Calculated properties

Compound	Space group	Theory	Result	lab value
chalcopyrite CdSiAs2	I-42d	r2SCAN+rVV10	lattice constant a 5.897 Å; unit-cell edge length c 10.887 Å	a = 5.884, c = 10.882 Å (chalcopyrite, 298 K)
B1 magnesium sulfide	-	revPBE+D3	G (polycrystalline average) 62.5 GPa; polycrystalline Young's modulus E 150 GPa; Poisson's ratio (polycrystalline average) 0.202; C11 178 GPa; C12 36.9 GPa; C13 36.9 GPa	-
Ti<sub>2</sub>InC	P6<sub>3</sub>/mmc	RPBE	G (polycrystalline average) 92.7 GPa; polycrystalline Young's modulus E 221 GPa; Poisson's ratio (polycrystalline average) 0.190; C11 269 GPa; C12 61.0 GPa; C13 46.6 GPa	-
Pt<sub>2</sub>Al<sub>3</sub>	P-3m1	r2SCAN	lattice constant a 4.208 Å; unit-cell edge length c 5.188 Å	a = 4.207, c = 5.173 Å (Ni2Al3 type, powder XRD with LaB6 standard)